Relaxed structures from a DFT study of interstitial Cr in MoSi2 (P6222)

They can include metastable forms and reference structures, such as a clean host or a free molecule. Learned potentials proposed many of the starting structures, and made any amorphous part.

A periodic cell (CrMo24Si48, charge +1, net moment 3 μB), relaxed in HSE06 with forces of up to 0.18 eV/Å left:
73
Lattice="0 -7.9397 -6.5772 0 -7.9397 6.5772 -9.1679 0 -6.5772" pbc="T T T"
Si -8.003 -8.559 -10.922
Si -5.68 -8.582 -8.756
Si -7.975 -7.25 -8.755
Mo -5.713 -5.948 -8.76
Si -7.98 -4.596 -8.768
Mo -7.876 -9.88 -8.736
Si -9.115 -14.562 -6.588
Si -6.861 -13.211 -6.562
Mo -9.124 -11.996 -6.575
Mo -4.546 -11.894 -6.56
Si -6.824 -10.621 -6.565
Si -4.559 -9.223 -6.557
Si -9.139 -6.56 -6.582
Si -4.543 -6.624 -6.561
Si -6.873 -5.264 -6.559
Si -6.861 -2.669 -6.553
Mo -2.267 -7.954 -6.538
Mo -6.808 -7.863 -6.527
Mo -4.609 -4.013 -6.531
Mo -9.15 -3.935 -6.545
Si -9.154 -1.297 -6.54
Si -8.925 -9.031 -6.338
Si -1.099 -7.17 -4.489
Si -5.7 -15.218 -4.37
Mo -7.979 -13.884 -4.369
Si -5.729 -12.555 -4.373
Si -3.421 -11.277 -4.359
Si -7.988 -11.245 -4.4
Mo -5.721 -9.912 -4.391
Si -5.667 -7.266 -4.358
Mo -3.418 -5.949 -4.352
Si -5.754 -4.613 -4.354
Si -1.151 -4.583 -4.391
Mo -5.696 -1.974 -4.398
Mo -1.129 -9.912 -4.295
Si -3.439 -8.587 -4.35
Si -7.927 -8.546 -4.265
Mo -8.008 -5.931 -4.346
Si -7.987 -3.289 -4.34
Si -3.477 -3.338 -4.285
Si -1.291 -11.614 -2.427
Si -1.148 -8.217 -2.421
Si -3.443 -15.239 -2.192
Mo -1.168 -13.985 -2.2
Si -3.499 -12.61 -2.175
Si -5.745 -11.246 -2.18
Mo -3.517 -9.951 -2.174
Mo -8.012 -9.924 -2.178
Si -5.708 -8.594 -2.172
Si -8.034 -7.276 -2.152
Si -3.509 -7.269 -2.165
Mo -5.715 -5.945 -2.175
Mo -1.103 -5.848 -2.2
Si -7.954 -4.6 -2.167
Si -3.398 -4.605 -2.156
Si -5.721 -3.296 -2.17
Si -1.148 -3.272 -2.184
Mo -3.413 -1.966 -2.179
Cr -1.058 -9.93 -1.197
Si -2.276 -13.252 0.005
Si -4.601 -9.211 0.01
Mo -6.871 -7.936 0.015
Mo -2.293 -7.856 -0.013
Si -4.567 -6.621 0.023
Si -2.307 -5.263 -0.012
Si -2.264 -2.651 0.037
Si -2.498 -10.744 0.197
Si -1.133 -4.723 2.088
Mo -1.13 -9.914 2.165
Si -3.438 -8.586 2.179
Si -1.105 -7.308 2.184
Mo -3.438 -5.953 2.193
Si -1.114 -8.618 4.395

A periodic cell (CrMo24Si48, charge +2), relaxed in DD-RSH-CAM with forces of up to 0.15 eV/Å left:
73
Lattice="0 -7.9397 -6.5772 0 -7.9397 6.5772 -9.1679 0 -6.5772" pbc="T T T"
Si -8.055 -8.605 -10.977
Mo -8.04 -9.931 -8.8
Si -5.836 -8.662 -8.805
Si -8.06 -7.31 -8.826
Mo -5.808 -5.956 -8.783
Si -8.027 -4.624 -8.799
Si -3.871 -7.386 -8.449
Si -9.084 -6.553 -6.741
Si -9.155 -14.604 -6.583
Si -6.898 -13.219 -6.592
Mo -4.611 -11.885 -6.591
Si -6.881 -10.616 -6.592
Si -4.623 -9.263 -6.577
Mo -6.889 -7.953 -6.583
Mo -2.3 -7.965 -6.583
Si -6.891 -5.251 -6.591
Mo -4.59 -3.992 -6.583
Si -6.878 -2.698 -6.592
Si -9.147 -1.337 -6.528
Si -4.673 -6.559 -6.446
Si -5.769 -15.226 -4.415
Mo -8.05 -13.903 -4.411
Si -5.796 -12.554 -4.405
Si -8.031 -11.265 -4.406
Si -3.434 -11.268 -4.393
Mo -5.743 -9.934 -4.391
Mo -1.159 -9.939 -4.4
Si -7.93 -8.654 -4.364
Si -3.458 -8.606 -4.397
Si -5.721 -7.307 -4.359
Si -1.149 -7.304 -4.4
Mo -7.972 -5.956 -4.398
Mo -3.443 -5.957 -4.386
Si -5.747 -4.62 -4.38
Si -1.168 -4.629 -4.417
Si -3.427 -3.362 -4.391
Si -8.037 -3.336 -4.396
Mo -5.767 -2.014 -4.414
Si -3.43 -12.611 -2.225
Si -5.754 -11.276 -2.21
Si -1.188 -11.269 -2.211
Mo -8.014 -9.955 -2.19
Mo -3.455 -9.938 -2.21
Si -5.722 -8.607 -2.202
Si -1.151 -8.605 -2.205
Si -8.016 -7.292 -2.186
Si -3.471 -7.306 -2.204
Mo -5.734 -5.967 -2.199
Mo -1.166 -5.96 -2.225
Si -7.975 -4.613 -2.194
Si -3.439 -4.631 -2.182
Si -1.193 -3.365 -2.211
Si -5.756 -3.327 -2.2
Mo -3.449 -1.99 -2.217
Mo -1.059 -13.865 -2.149
Si -4.643 -9.279 -0.077
Si -2.303 -13.23 -0.024
Mo -0.003 -11.887 -0.005
Si -2.298 -10.619 -0.018
Si -0.005 -9.261 -0.034
Mo -6.887 -7.961 -0.005
Mo -2.308 -7.962 -0.007
Si -4.608 -6.666 -0.029
Si -2.321 -5.289 -0.004
Mo -0.019 -3.995 -0.008
Si -2.298 -2.683 -0.015
Si -0.733 -7.389 1.833
Si -3.597 -8.765 2.037
Mo -3.551 -5.927 2.112
Mo -1.16 -9.929 2.19
Si -1.184 -4.674 2.202
Cr -2.298 -7.487 3.273
Si -1.014 -8.77 4.517

A periodic cell (CrMo24Si48, charge +1, net moment 1 μB), relaxed in DD-RSH-CAM with forces of up to 0.17 eV/Å left:
73
Lattice="0 -7.9397 -6.5772 0 -7.9397 6.5772 -9.1679 0 -6.5772" pbc="T T T"
Si -8.011 -8.56 -10.95
Mo -7.89 -9.846 -8.808
Si -5.658 -8.567 -8.76
Si -7.995 -7.255 -8.769
Mo -5.709 -5.942 -8.761
Si -7.977 -4.603 -8.777
Si -9.135 -14.594 -6.568
Si -6.862 -13.203 -6.567
Mo -4.562 -11.893 -6.562
Si -6.878 -10.584 -6.578
Si -4.564 -9.232 -6.563
Mo -2.273 -7.942 -6.551
Si -4.54 -6.623 -6.564
Si -9.127 -6.51 -6.602
Si -6.859 -5.255 -6.562
Mo -9.143 -3.95 -6.569
Si -6.851 -2.663 -6.554
Si -9.157 -1.293 -6.556
Mo -9.164 -12.022 -6.518
Mo -6.806 -7.87 -6.543
Mo -4.593 -3.981 -6.546
Si -8.994 -8.861 -6.243
Si -5.705 -15.215 -4.372
Mo -7.987 -13.892 -4.367
Si -5.735 -12.55 -4.378
Si -3.423 -11.272 -4.376
Si -8.002 -11.245 -4.393
Mo -5.725 -9.909 -4.387
Mo -1.131 -9.912 -4.356
Si -3.438 -8.584 -4.368
Si -5.665 -7.256 -4.364
Si -1.112 -7.222 -4.435
Mo -3.426 -5.945 -4.359
Si -5.745 -4.609 -4.355
Si -1.16 -4.606 -4.369
Si -7.991 -3.287 -4.356
Mo -5.688 -1.976 -4.392
Mo -8.003 -5.93 -4.348
Si -3.454 -3.329 -4.307
Si -7.886 -8.545 -4.229
Si -1.399 -11.579 -2.492
Si -1.206 -8.361 -2.334
Si -3.436 -15.237 -2.189
Mo -1.154 -13.965 -2.196
Si -3.506 -12.622 -2.162
Si -5.742 -11.242 -2.184
Mo -8.004 -9.925 -2.167
Mo -3.472 -9.942 -2.209
Si -5.695 -8.59 -2.18
Si -3.493 -7.271 -2.171
Mo -5.715 -5.945 -2.169
Mo -1.133 -5.907 -2.198
Si -8 -4.583 -2.164
Si -3.41 -4.608 -2.168
Si -5.73 -3.298 -2.168
Si -1.155 -3.293 -2.183
Mo -3.413 -1.97 -2.177
Si -8.028 -7.26 -2.139
Cr -0.775 -10.107 -1.102
Si -2.287 -13.24 0.017
Si -4.596 -9.208 0.004
Mo -6.859 -7.934 0.015
Mo -2.274 -7.891 0.026
Si -4.563 -6.629 0.026
Si -2.32 -5.268 -0.021
Si -2.265 -2.659 0.023
Si -2.492 -10.632 0.155
Si -1.116 -4.737 2.068
Mo -1.138 -9.917 2.183
Si -3.446 -8.587 2.196
Si -1.11 -7.299 2.204
Mo -3.43 -5.951 2.188
Si -1.109 -8.614 4.397

A periodic cell (CrMo24Si48, net moment 2 μB), relaxed in DD-RSH-CAM with forces of up to 0.12 eV/Å left:
73
Lattice="0 -7.9397 -6.5772 0 -7.9397 6.5772 -9.1679 0 -6.5772" pbc="T T T"
Si -8.024 -8.579 -10.956
Mo -8.043 -9.932 -8.805
Si -5.844 -8.682 -8.807
Si -8.062 -7.291 -8.812
Mo -5.829 -5.944 -8.784
Si -8.031 -4.626 -8.806
Si -3.926 -7.335 -8.452
Si -9.114 -6.601 -6.699
Si -9.151 -14.586 -6.629
Si -6.891 -13.218 -6.599
Mo -9.156 -11.89 -6.58
Si -6.887 -10.619 -6.593
Si -4.639 -9.26 -6.595
Mo -6.904 -7.96 -6.585
Mo -2.3 -7.949 -6.593
Si -6.909 -5.254 -6.6
Mo -4.586 -3.99 -6.586
Si -6.854 -2.696 -6.599
Si -9.089 -1.343 -6.47
Si -4.689 -6.557 -6.43
Si -5.725 -15.222 -4.41
Mo -8.047 -13.901 -4.419
Si -5.759 -12.575 -4.424
Si -8.015 -11.262 -4.416
Si -3.452 -11.275 -4.404
Mo -5.733 -9.932 -4.403
Mo -1.158 -9.923 -4.409
Si -8.029 -8.62 -4.386
Si -3.461 -8.607 -4.416
Si -5.754 -7.32 -4.359
Si -1.144 -7.294 -4.421
Mo -7.99 -5.951 -4.427
Mo -3.443 -5.961 -4.391
Si -5.747 -4.623 -4.388
Si -1.162 -4.63 -4.437
Si -8.022 -3.329 -4.4
Si -3.429 -3.331 -4.403
Mo -5.754 -2.011 -4.422
Mo -1.053 -13.795 -2.19
Si -3.408 -12.6 -2.226
Si -5.734 -11.283 -2.226
Si -1.17 -11.259 -2.208
Mo -7.964 -9.967 -2.199
Mo -3.455 -9.943 -2.219
Si -5.726 -8.614 -2.209
Si -1.142 -8.606 -2.219
Si -8.046 -7.29 -2.215
Si -3.479 -7.308 -2.219
Mo -5.742 -5.967 -2.215
Mo -1.16 -5.962 -2.231
Si -7.996 -4.623 -2.202
Si -3.452 -4.638 -2.197
Si -1.215 -3.417 -2.235
Si -5.757 -3.335 -2.198
Mo -3.498 -2.033 -2.185
Si -4.62 -9.269 -0.071
Mo -2.303 -7.953 -0.063
Si -2.296 -13.23 -0.039
Si -2.285 -10.624 -0.021
Si -0.011 -9.256 -0.017
Mo -6.873 -7.948 -0.008
Si -4.597 -6.642 -0.023
Si -2.318 -5.285 -0.012
Mo -4.608 -3.966 -0.029
Mo -0.012 -3.982 -0.009
Si -2.299 -2.685 -0.016
Si -0.936 -7.223 1.911
Si -3.554 -8.685 2.035
Mo -3.511 -5.913 2.13
Mo -1.147 -9.956 2.165
Si -1.181 -4.616 2.186
Cr -2.244 -7.723 3.539
Si -0.936 -8.94 4.624

A periodic cell (CrMo24Si48, charge -1, net moment 1 μB), relaxed in DD-RSH-CAM with forces of up to 0.16 eV/Å left:
73
Lattice="0 -7.9397 -6.5772 0 -7.9397 6.5772 -9.1679 0 -6.5772" pbc="T T T"
Si -8.082 -8.596 -10.966
Mo -8.029 -9.926 -8.791
Si -8.048 -7.287 -8.778
Mo -5.732 -5.955 -8.773
Si -8.01 -4.605 -8.79
Si -5.698 -8.665 -8.674
Si -7.183 -13.088 -6.792
Mo -4.549 -11.792 -6.611
Si -6.86 -10.57 -6.56
Si -9.153 -9.255 -6.576
Si -4.564 -9.256 -6.566
Mo -6.869 -7.937 -6.572
Mo -2.3 -7.933 -6.567
Si -9.151 -6.65 -6.58
Si -4.572 -6.64 -6.593
Si -6.886 -5.27 -6.592
Mo -9.159 -3.978 -6.565
Mo -4.589 -3.972 -6.572
Si -6.895 -2.654 -6.567
Cr -5.719 -13.889 -5.541
Si -8.036 -11.253 -4.397
Si -3.379 -11.255 -4.388
Mo -1.146 -9.924 -4.395
Mo -5.743 -9.85 -4.353
Si -8.041 -8.591 -4.372
Si -3.457 -8.598 -4.412
Si -5.722 -7.261 -4.374
Si -1.131 -7.275 -4.381
Mo -8.012 -5.966 -4.39
Mo -3.448 -5.943 -4.392
Si -5.739 -4.646 -4.371
Si -1.168 -4.621 -4.367
Si -8.003 -3.313 -4.413
Si -3.417 -3.319 -4.373
Mo -5.721 -2.056 -4.357
Mo -8.107 -13.883 -4.346
Si -5.806 -15.503 -4.176
Si -5.673 -12.279 -4.173
Si -3.374 -7.324 -2.303
Si -8.086 -4.587 -2.298
Si -3.454 -15.245 -2.217
Mo -1.129 -13.89 -2.173
Si -3.418 -12.568 -2.203
Si -1.197 -11.248 -2.196
Mo -8.065 -9.947 -2.212
Mo -3.433 -9.925 -2.213
Si -5.69 -8.577 -2.163
Si -1.099 -8.604 -2.195
Si -8.064 -7.298 -2.177
Mo -5.73 -5.954 -2.159
Mo -1.169 -5.961 -2.172
Si -3.404 -4.615 -2.174
Si -5.773 -3.333 -2.162
Si -1.158 -3.312 -2.197
Mo -3.401 -1.967 -2.216
Si -5.765 -11.185 -2.095
Si -4.281 -6.787 -0.219
Si -0.018 -14.623 0.006
Si -2.307 -13.199 -0.005
Mo -0.061 -11.86 -0.006
Si -2.303 -10.596 0.002
Si -4.597 -9.285 0.018
Mo -6.906 -8.051 -0.043
Mo -2.224 -7.992 -0.003
Si -2.275 -5.228 0.007
Si -2.29 -2.652 -0.019
Si -0.002 -1.317 -0.02
Mo -1.146 -9.924 2.176
Si -3.429 -8.595 2.181
Si -1.124 -7.289 2.208
Mo -3.353 -5.967 2.224
Si -1.161 -4.635 2.197
Si -1.139 -8.599 4.381

A periodic cell (CrMo24Si48, charge -1, net moment 3 μB), relaxed in DD-RSH-CAM:
73
Lattice="0 -7.9397 -6.5772 0 -7.9397 6.5772 -9.1679 0 -6.5772" pbc="T T T"
Si -8.07 -8.585 -10.97
Mo -8.027 -9.922 -8.795
Si -8.042 -7.28 -8.776
Si -8.014 -4.6 -8.785
Si -5.704 -8.678 -8.659
Mo -5.732 -5.955 -8.749
Si -7.146 -13.055 -6.83
Mo -4.567 -11.795 -6.606
Si -6.863 -10.562 -6.557
Si -9.155 -9.255 -6.579
Si -4.566 -9.253 -6.566
Mo -6.87 -7.938 -6.565
Mo -2.295 -7.94 -6.571
Si -9.158 -6.65 -6.581
Si -4.57 -6.643 -6.587
Si -6.888 -5.267 -6.587
Mo -9.162 -3.97 -6.569
Mo -4.587 -3.972 -6.565
Si -6.895 -2.655 -6.566
Cr -5.713 -13.884 -5.507
Si -3.391 -11.265 -4.394
Si -8.05 -11.242 -4.397
Mo -1.147 -9.923 -4.393
Mo -5.742 -9.845 -4.359
Si -8.043 -8.588 -4.373
Si -3.452 -8.605 -4.418
Si -5.717 -7.265 -4.379
Si -1.132 -7.271 -4.384
Mo -8.027 -5.962 -4.399
Mo -3.435 -5.946 -4.401
Si -5.744 -4.642 -4.375
Si -1.166 -4.619 -4.369
Si -8.009 -3.305 -4.418
Si -3.417 -3.321 -4.373
Mo -5.723 -2.06 -4.363
Mo -8.11 -13.87 -4.35
Si -5.738 -15.513 -4.14
Si -5.741 -12.266 -4.131
Si -3.364 -7.332 -2.319
Si -8.097 -4.58 -2.314
Si -3.45 -15.249 -2.211
Mo -1.131 -13.891 -2.169
Si -3.424 -12.574 -2.2
Si -1.201 -11.249 -2.201
Mo -8.063 -9.94 -2.205
Mo -3.435 -9.931 -2.219
Si -5.689 -8.575 -2.171
Si -1.094 -8.604 -2.2
Si -8.051 -7.291 -2.178
Mo -5.73 -5.956 -2.198
Mo -1.166 -5.959 -2.168
Si -3.416 -4.622 -2.175
Si -5.775 -3.334 -2.168
Si -1.164 -3.314 -2.193
Mo -3.402 -1.972 -2.208
Si -5.759 -11.17 -2.077
Si -4.318 -6.825 -0.256
Si -0.003 -14.611 0.01
Si -2.3 -13.2 -0.006
Mo -0.056 -11.856 -0.009
Si -2.301 -10.596 -0.001
Si -4.594 -9.295 0.022
Mo -6.887 -8.046 -0.034
Mo -2.229 -7.998 -0.008
Si -2.291 -5.24 0.01
Si -2.288 -2.659 -0.014
Si -0.003 -1.31 -0.015
Mo -1.147 -9.924 2.179
Si -3.415 -8.606 2.183
Si -1.127 -7.29 2.206
Mo -3.348 -5.983 2.222
Si -1.161 -4.64 2.194
Si -1.133 -8.597 4.384

A periodic cell (CrMo24Si48, charge -4), relaxed in DD-RSH-CAM with forces of up to 0.13 eV/Å left:
73
Lattice="0 -7.9397 -6.5772 0 -7.9397 6.5772 -9.1679 0 -6.5772" pbc="T T T"
Si -7.727 -8.622 -10.757
Si -7.965 -4.629 -8.776
Mo -7.963 -9.942 -8.706
Si -5.698 -8.583 -8.743
Si -8.062 -7.275 -8.745
Mo -5.674 -5.933 -8.734
Si -9.049 -14.298 -6.802
Mo -2.346 -8.031 -6.658
Si -6.832 -13.199 -6.591
Mo -4.584 -11.908 -6.556
Si -6.852 -10.61 -6.567
Si -4.583 -9.236 -6.59
Mo -6.879 -7.92 -6.562
Si -9.162 -6.652 -6.572
Si -4.553 -6.66 -6.576
Si -6.865 -5.262 -6.579
Mo -9.145 -4.022 -6.61
Si -6.877 -2.631 -6.57
Mo -4.583 -3.97 -6.538
Cr -0.004 -7.934 -5.479
Si -5.677 -15.186 -4.38
Si -5.741 -12.56 -4.356
Si -7.991 -11.299 -4.392
Si -3.43 -11.259 -4.359
Mo -5.727 -9.915 -4.4
Si -8.037 -8.594 -4.398
Si -3.495 -8.632 -4.377
Si -5.711 -7.273 -4.391
Mo -8.016 -5.95 -4.396
Mo -3.473 -5.926 -4.359
Si -1.133 -4.666 -4.408
Si -5.78 -4.588 -4.384
Si -8.037 -3.275 -4.41
Si -3.394 -3.349 -4.384
Mo -5.7 -2.012 -4.365
Mo -7.91 -13.882 -4.314
Mo -1.267 -9.935 -4.314
Si -1.45 -7.257 -4.179
Mo -1.166 -13.852 -2.258
Mo -8.008 -9.968 -2.257
Si -3.472 -15.238 -2.194
Si -3.429 -12.571 -2.172
Si -1.21 -11.252 -2.198
Si -5.744 -11.25 -2.172
Mo -3.501 -9.95 -2.158
Si -5.701 -8.583 -2.192
Si -1.11 -8.604 -2.167
Si -8.038 -7.308 -2.226
Si -3.476 -7.3 -2.166
Mo -5.691 -5.926 -2.232
Si -7.971 -4.591 -2.223
Si -3.447 -4.617 -2.19
Si -5.727 -3.324 -2.191
Si -1.201 -3.35 -2.224
Mo -3.484 -2.017 -2.234
Mo -1.21 -5.941 -2.128
Si -0.119 -1.578 -0.221
Mo -6.815 -7.851 -0.079
Si -2.292 -13.25 0.009
Mo -0.021 -11.856 -0.032
Si -2.303 -10.618 0
Si -4.615 -9.219 0
Si -0.005 -9.226 0.004
Mo -2.289 -7.958 0.015
Si -4.585 -6.644 -0.012
Si -2.316 -5.268 0.011
Si -2.336 -2.68 -0.016
Mo -1.154 -9.928 2.18
Si -3.459 -8.606 2.186
Si -1.131 -7.286 2.178
Mo -3.446 -5.964 2.178
Si -1.179 -4.577 2.186
Si -1.137 -8.576 4.351

A periodic cell (CrMo24Si48, charge -4), relaxed in DD-RSH-CAM:
73
Lattice="0 -7.9397 -6.5772 0 -7.9397 6.5772 -9.1679 0 -6.5772" pbc="T T T"
Si -7.698 -8.593 -10.723
Si -7.965 -4.615 -8.767
Mo -7.981 -9.935 -8.69
Si -5.711 -8.582 -8.749
Si -8.072 -7.26 -8.733
Mo -5.694 -5.935 -8.738
Si -9 -14.253 -6.847
Si -6.816 -13.178 -6.583
Mo -4.581 -11.899 -6.559
Si -6.848 -10.612 -6.56
Si -4.599 -9.239 -6.594
Mo -2.382 -8.01 -6.642
Mo -6.883 -7.916 -6.561
Si -9.166 -6.653 -6.558
Si -4.572 -6.652 -6.59
Si -6.871 -5.259 -6.575
Mo -9.165 -4.016 -6.591
Mo -4.578 -3.975 -6.553
Si -6.879 -2.616 -6.579
Mo -9.128 -11.844 -6.538
Cr -0.001 -7.919 -5.487
Si -5.666 -15.178 -4.398
Si -5.74 -12.553 -4.358
Si -7.987 -11.275 -4.38
Si -3.431 -11.265 -4.355
Mo -5.724 -9.912 -4.396
Si -8.04 -8.592 -4.4
Si -3.508 -8.639 -4.391
Si -5.719 -7.276 -4.393
Mo -3.475 -5.951 -4.393
Mo -8.02 -5.946 -4.396
Si -1.126 -4.679 -4.397
Si -5.778 -4.587 -4.39
Si -8.044 -3.268 -4.397
Si -3.392 -3.348 -4.39
Mo -5.69 -1.988 -4.41
Mo -7.919 -13.844 -4.316
Mo -1.248 -9.97 -4.322
Si -1.476 -7.291 -4.136
Mo -1.169 -13.905 -2.3
Mo -8.005 -9.963 -2.26
Si -3.48 -15.241 -2.207
Si -3.42 -12.581 -2.178
Si -5.742 -11.25 -2.173
Si -1.2 -11.277 -2.178
Mo -3.475 -9.952 -2.16
Si -5.695 -8.582 -2.195
Si -8.049 -7.322 -2.236
Si -3.468 -7.299 -2.169
Mo -5.684 -5.925 -2.233
Si -7.987 -4.603 -2.21
Si -3.448 -4.624 -2.195
Si -5.733 -3.315 -2.196
Si -1.208 -3.346 -2.227
Mo -3.496 -2.024 -2.229
Si -1.104 -8.629 -2.148
Mo -1.198 -5.943 -2.111
Si -0.166 -1.597 -0.247
Mo -6.783 -7.871 -0.067
Si -2.276 -13.266 -0.008
Si -2.288 -10.628 0.01
Si -4.59 -9.225 -0.011
Si -0.002 -9.228 0.024
Mo -2.284 -7.958 0.011
Si -4.577 -6.637 -0.021
Si -2.318 -5.264 0.014
Si -2.354 -2.688 -0.012
Mo -1.169 -9.917 2.195
Si -3.455 -8.598 2.185
Si -1.145 -7.295 2.173
Mo -3.469 -5.958 2.16
Si -1.185 -4.596 2.194
Si -1.135 -8.563 4.342

A periodic cell (CrMo24Si48, charge -3, net moment 1 μB), relaxed in DD-RSH-CAM with forces of up to 0.10 eV/Å left:
73
Lattice="0 -7.9397 -6.5772 0 -7.9397 6.5772 -9.1679 0 -6.5772" pbc="T T T"
Si -7.674 -8.608 -10.721
Si -7.969 -4.618 -8.768
Mo -7.976 -9.944 -8.691
Si -5.702 -8.583 -8.746
Si -8.07 -7.264 -8.739
Mo -5.688 -5.936 -8.734
Si -9.016 -14.306 -6.835
Si -6.822 -13.197 -6.585
Mo -4.582 -11.909 -6.567
Si -6.851 -10.611 -6.566
Si -4.594 -9.239 -6.592
Mo -2.376 -8.002 -6.638
Mo -6.883 -7.918 -6.566
Si -4.574 -6.656 -6.584
Si -9.162 -6.65 -6.565
Si -6.871 -5.256 -6.577
Mo -9.157 -4.002 -6.593
Si -6.878 -2.625 -6.575
Mo -4.582 -3.971 -6.548
Cr -0.003 -7.93 -5.439
Si -5.662 -15.174 -4.388
Si -5.739 -12.555 -4.359
Si -7.992 -11.286 -4.387
Si -3.433 -11.263 -4.363
Mo -5.73 -9.919 -4.4
Si -8.039 -8.593 -4.404
Si -3.514 -8.645 -4.385
Si -5.724 -7.278 -4.395
Mo -8.025 -5.942 -4.401
Mo -3.495 -5.943 -4.386
Si -1.129 -4.681 -4.399
Si -5.78 -4.589 -4.389
Si -8.041 -3.264 -4.399
Si -3.391 -3.349 -4.389
Mo -5.679 -1.994 -4.392
Mo -7.919 -13.847 -4.319
Mo -1.256 -9.966 -4.321
Si -1.506 -7.279 -4.137
Mo -1.173 -13.858 -2.263
Mo -8.003 -9.959 -2.259
Si -3.475 -15.235 -2.198
Si -3.43 -12.572 -2.173
Si -1.207 -11.264 -2.192
Si -5.744 -11.248 -2.173
Mo -3.488 -9.945 -2.158
Si -5.699 -8.585 -2.195
Si -1.101 -8.617 -2.157
Si -8.023 -7.316 -2.242
Si -3.473 -7.299 -2.168
Mo -5.696 -5.928 -2.229
Si -7.971 -4.593 -2.223
Si -3.441 -4.621 -2.195
Si -5.732 -3.321 -2.196
Si -1.202 -3.348 -2.225
Mo -3.479 -2.013 -2.231
Mo -1.197 -5.939 -2.112
Si -0.145 -1.567 -0.248
Mo -6.793 -7.879 -0.061
Si -2.288 -13.257 0.003
Mo -0.01 -11.875 -0.018
Si -2.296 -10.624 0.002
Si -4.594 -9.224 -0.008
Si -0.003 -9.23 0.013
Mo -2.282 -7.961 0.011
Si -4.574 -6.643 -0.015
Si -2.315 -5.267 0.011
Si -2.343 -2.68 -0.012
Mo -1.147 -9.934 2.175
Si -3.448 -8.6 2.183
Si -1.129 -7.288 2.173
Mo -3.446 -5.958 2.177
Si -1.18 -4.59 2.19
Si -1.151 -8.569 4.34

A periodic cell (CrMo24Si48), relaxed in DD-RSH-CAM:
73
Lattice="0 -7.9397 -6.5772 0 -7.9397 6.5772 -9.1679 0 -6.5772" pbc="T T T"
Si -8.079 -8.592 -10.972
Mo -8.024 -9.923 -8.796
Si -8.044 -7.283 -8.785
Mo -5.733 -5.954 -8.796
Si -8.014 -4.601 -8.788
Si -5.706 -8.677 -8.667
Si -7.186 -13.112 -6.796
Mo -4.575 -11.818 -6.598
Si -6.87 -10.573 -6.561
Si -9.154 -9.252 -6.58
Si -4.564 -9.247 -6.563
Mo -6.869 -7.93 -6.574
Mo -2.297 -7.932 -6.571
Si -9.147 -6.649 -6.584
Si -4.573 -6.636 -6.595
Si -6.884 -5.275 -6.594
Mo -9.159 -3.98 -6.569
Mo -4.585 -3.98 -6.573
Si -6.895 -2.662 -6.562
Si -9.167 -1.311 -6.594
Cr -5.71 -13.88 -5.507
Mo -8.097 -13.859 -4.355
Si -3.384 -11.258 -4.394
Si -8.053 -11.236 -4.393
Mo -1.147 -9.923 -4.399
Mo -5.743 -9.841 -4.363
Si -8.038 -8.586 -4.373
Si -3.455 -8.595 -4.413
Si -5.72 -7.258 -4.375
Si -1.133 -7.27 -4.382
Mo -8.014 -5.965 -4.392
Mo -3.447 -5.941 -4.394
Si -5.741 -4.649 -4.373
Si -1.174 -4.618 -4.374
Si -8.006 -3.315 -4.413
Si -3.421 -3.323 -4.373
Mo -5.722 -2.061 -4.366
Si -5.775 -15.522 -4.168
Si -5.71 -12.254 -4.158
Si -3.373 -7.328 -2.306
Si -8.086 -4.582 -2.3
Si -3.452 -15.248 -2.213
Mo -1.132 -13.89 -2.176
Si -3.422 -12.572 -2.21
Si -1.198 -11.248 -2.201
Mo -8.056 -9.936 -2.195
Mo -3.438 -9.929 -2.218
Si -5.692 -8.576 -2.166
Si -1.098 -8.604 -2.2
Si -8.06 -7.29 -2.175
Mo -1.166 -5.961 -2.175
Si -3.409 -4.623 -2.17
Si -5.771 -3.334 -2.165
Si -1.157 -3.314 -2.193
Mo -3.409 -1.977 -2.198
Si -5.757 -11.17 -2.084
Mo -5.731 -5.956 -2.147
Si -4.281 -6.775 -0.224
Si -0.023 -14.615 0.009
Si -2.31 -13.201 -0.009
Mo -0.057 -11.86 -0.014
Si -2.3 -10.6 -0.001
Si -4.587 -9.284 0.018
Mo -6.878 -8.024 -0.027
Mo -2.226 -7.995 -0.011
Si -2.271 -5.239 0.009
Si -2.292 -2.659 -0.015
Mo -1.147 -9.924 2.18
Si -3.412 -8.611 2.187
Si -1.118 -7.29 2.201
Mo -3.362 -5.993 2.217
Si -1.16 -4.639 2.196
Si -1.14 -8.598 4.383
